Computed values

CdInAlO4 [R3m, No. 160]; MACE-MPA-0 (machine-learned potential); volume 12.7 Å³ per atom
ordered K0.5Na0.5Al0.5Ga0.5Te2 [I222, No. 23]; DFT-r2SCAN; volume 31.1 Å³ per atom
Si3As3N [P63/m, No. 176]; PET-MAD-S 1.6 (machine-learned potential); volume 20.5 Å³ per atom
ordered Ba0.25Sr0.75O [Pm-3m, No. 221]; MACE-MPA-0 (machine-learned potential); volume 18.7 Å³ per atom
Fe2CoNi [I-4m2, No. 119]; MEAM (force field); volume 11.5 Å³ per atom
ordered Mg0.5Zn0.5Te [R3m, No. 160]; CHGNet 0.3.0+D3(BJ) (machine-learned potential); volume 30.5 Å³ per atom
Mn3Ti2NbP6 [P-31m, No. 162]; SevenNet-0 (machine-learned potential); volume 14.7 Å³ per atom
CoCu2 [C2/m, No. 12]; PET-OMat-S (machine-learned potential); volume 11.5 Å³ per atom
Sb2S3 [R-3m]; PBE+D3(BJ); volume 23.5 Å³ per atom [experiment: Sb2S3 (Pnma): volume 24.37 Å³/atom (diffraction)]
ordered In0.6Al0.2Ga0.2P [Cm, No. 8]; PET-MAD-S 1.6 (machine-learned potential); volume 23.4 Å³ per atom
tetrataenite (NiFe); DFT-PBE; volume 11.3 Å³ per atom [experiment: volume 11.49 Å³/atom (diffraction)]
iron diantimonide [Pnnm, No. 58]; PET-OMAD-S (machine-learned potential); volume 19.3 Å³ per atom [experiment: volume 20.32 Å³/atom (diffraction)]
PtSTe [P63mc]; PBE+D3(BJ); volume 20.5 Å³ per atom
Ge2PbSiN4O2 [P1, No. 1]; DFT-PBEsol; volume 14.7 Å³ per atom
Se2S [C2, No. 5]; DFT (LDA); volume 22.1 Å³ per atom
NaLaOSe [R3m, No. 160]; SevenNet-0+D3(BJ) (machine-learned potential); volume 21.2 Å³ per atom
elpasolite Cs2KCrF6; DFT-PBEsol; volume 17.9 Å³ per atom [experiment: volume 18.25 Å³/atom (diffraction)]
ordered Cd0.25Hg0.75Se [P-43m, No. 215]; DFT-PBE; volume 30.6 Å³ per atom
matlockite-type samarium oxychloride; DFT-r2SCAN; volume 17.8 Å³ per atom [experiment: volume 17.76 Å³/atom (diffraction)]
In4AsN3 [P-43m, No. 215]; DFT (LDA); volume 17.9 Å³ per atom
ordered Cd0.6Hg0.2Mg0.2Se [Cm, No. 8]; DFT-PBEsol; volume 27.9 Å³ per atom
ScTaC2 [R-3m]; DFT-PBE; volume 11.7 Å³ per atom
orthorhombic SrCuO2; MACE-MPA-0 (machine-learned potential); volume 14.7 Å³ per atom
AgCrS2 [R3m]; SevenNet-0 (machine-learned potential); volume 18.5 Å³ per atom [experiment: volume 18.11 Å³/atom (diffraction)]
CuPt-ordered GaP0.5As0.5; DFT (LDA); volume 20.8 Å³ per atom
indium monoselenide [R3m, No. 160]; PBE+D3(BJ); volume 29.0 Å³ per atom
sodium thallide [Pm-3m, No. 221]; DFT-PBE; volume 28.5 Å³ per atom [experiment: NaTl (Fd-3m): volume 25.97 Å³/atom (diffraction)]
Si4C3Sn [P3m1, No. 156]; MACE-MPA-0 (machine-learned potential); volume 13.4 Å³ per atom
ordered Bi2S1.5Te1.5 [Cm, No. 8]; PET-MAD-S 1.6+D3(BJ) (machine-learned potential); volume 30.1 Å³ per atom
ordered AgGaSe1.5S0.5 [C2, No. 5]; DFT-PBEsol; volume 23.5 Å³ per atom
PtPdSi2 [Pmc21, No. 26]; MACE-MPA-0 (machine-learned potential); volume 15.0 Å³ per atom
RbO3Cl [R3m, No. 160]; DFT-PBE; volume 19.6 Å³ per atom [experiment: volume 17.51 Å³/atom (diffraction)]